* trigonal nickel(II) perrhenate (NiRe2O8) (#164): rVV10 (remark: doubtful) electron effective mass 5.66 m₀
* RbBiSeTe (R3m): PET-MAD-S 1.6 (machine-learned potential) (remark: without LO-TO splitting) highest phonon wavenumber at q = 0 (without LO–TO splitting) 141 cm⁻¹
* Pt4Al3GaGe4 (P-43m): AM05 ΔH_mix relative to PtGaGe (F-43m) and PtAlGe (F-43m) -0.547 meV per atom
* tetragonal CuO2Rb5Te (#123): mBEEF formation energy per atom -1.20 eV atom⁻¹
* hexagonal sodium yttrium oxide (NaYO2) (#194), -1% uniaxial deformation along [11-20]: PET-OMat-S (machine-learned potential) volume per atom 14.3 Å³ per atom; vs measured: unstrained NaYO2 (C2/c): volume 13.62 Å³/atom (diffraction)
* orthorhombic Cd4S3Te (#65): DFT-PBEsol (remark: without LO-TO splitting) highest phonon wavenumber at q = 0 (without LO–TO splitting) 233 cm⁻¹
* BaNa2Y (P4/mmm), on the lattice of BaCa2Y: DFT-PBEsol lowest zone-centre optic mode frequency (negative when imaginary) 42.92 cm⁻¹
* VTa2W3 (P4/mmm), on the lattice of TiTa2W3: DFT-PBEsol ρ0λ along c 7.472 10⁻¹⁶ Ω m²
* TaNb2N (C2/m): DFT-PBEsol D(E) averaged from about 0.2 eV below to about 0.2 eV above EF 0.563 states/eV per atom, mean Fermi speed 3.908 10⁵ m/s, G_VRH 92.30 GPa, polycrystalline Young's modulus (Hill) 245.2 GPa, isotropic Poisson ratio (VRH) 0.328, polycrystalline longitudinal elastic wave velocity vl 5.764 km/s
* monoclinic Au2CaGeS2Se2 (#5): HSE12 computed band gap 2.24 eV
* monoclinic C2ClFLa2P4 (#6): DFT-PBEsol (remark: without LO-TO splitting) highest phonon wavenumber at q = 0 (without LO–TO splitting) 1274 cm⁻¹
* cubic ruthenium metal (Ru) (#223): DFT-PBEsol volume per atom 13.7 Å³ per atom; vs measured: Ru (P63/mmc): volume 13.57 Å³/atom (diffraction)
* rhombohedral Al3GaNbZr (#160): DFT-HSE06 formation energy per atom -0.48 eV atom⁻¹
* orthorhombic AuB2Zr2 (#65), using the Ti2AuB2 cell parameters: rev-vdW-DF2 D(E) averaged from about 0.2 eV below to about 0.2 eV above EF 0.353 states/eV per atom
* monoclinic BaRaS6Sr4 (#12): DFT-HSE06 ρ_calc 4.224 g/cm³, nearest-neighbor distance averaged over all atoms 3.063 Å, cell parameter a 22.81 Å, length of lattice vector b 4.372 Å, lattice parameter c 7.575 Å, β angle of the conventional unit cell 109.4 °
* trigonal Hf2SSe2Te (#156): rev-vdW-DF2 (remark: without LO-TO splitting) highest phonon wavenumber at q = 0 (without LO–TO splitting) 286 cm⁻¹
* orthorhombic Mo2Pb3Sb (#42): DFT (LDA) D(E) averaged from about 0.2 eV below to about 0.2 eV above EF 0.632 states/eV per atom
* orthorhombic CN2OS2 (#19), at 2 GPa: HSE06+D3(BJ) computed lowest direct bandgap 3.526 eV
* orthorhombic AlMoN2Ti2 (#44), at 16 GPa: DFT-r2SCAN lowest zone-centre optic mode frequency (negative when imaginary) 157.8 cm⁻¹
* B2PAs (I-42d), -4.5% uniaxial strain along [110]: DFT-PBEsol volume per atom 12.1 Å³ per atom
* monoclinic Ga3InP3Sb (#6): PBE0 computed band gap 1.25 eV
* trigonal GeS3SnTe (#156), (0001) biaxial strain, ε = -1.5%: r2SCAN+rVV10 D(E) averaged from about 0.2 eV below to about 0.2 eV above EF 0.316 states/eV per atom
* rhombohedral Be3Cd5S8 (#160): AM05 (remark: doubtful: it includes the strain energy of another functional's geometry) formation energy per atom -0.60 eV atom⁻¹
* cubic CuNbRh2 (#225): DFT-HSE06 (remark: without LO-TO splitting) highest phonon wavenumber at q = 0 (without LO–TO splitting) 214 cm⁻¹
* monoclinic AsC2P3V4 (#6): r2SCAN+D3(BJ) D(E) averaged from about 0.4 eV below to about 0.4 eV above EF 0.412 states/eV per atom, max. Γ phonon freq. (computed cell) 669.1 cm⁻¹
* monoclinic MgPb4Se5 (#12): DFT-r2SCAN orientationally averaged effective hole mass (harmonic average) 0.194 m₀
* tetragonal CsF5Pb2 (#139), +1.6% uniaxial deformation along [100]: DFT-r2SCAN lattice parameter c 13.81 Å, ρ_calc 6.842 g/cm³, nearest-neighbor distance averaged over all atoms 2.453 Å, shortest bond length from Pb to its first coordination sphere 2.313 Å, d_max from Pb to its first coordination shell 2.428 Å, average strain perpendicular to the loading direction -0.479 %
* rhombohedral GeS5Sb2Sn (#160): MS-PBEl (remark: doubtful: the gap is so narrow that the bands may be crossed or inverted) computed lowest direct bandgap 0.129 eV
* InHgF3 (Pm-3m): DFT-r2SCAN (remark: doubtful) orientationally averaged effective hole mass (harmonic average) 0.837 m₀
* tetragonal Be4CdS5 (#119): DFT-PBEsol formation energy per atom -0.95 eV atom⁻¹
* SiGe2 (P-3m1): DFT-r2SCAN formation energy per atom 0.01 eV atom⁻¹
* monoclinic Ga3In3SSe5 (#8), (001) biaxial strain, ε = +1%: SevenNet-0+D3(BJ) (machine-learned potential) lowest zone-centre optic mode frequency (negative when imaginary) 34.38 cm⁻¹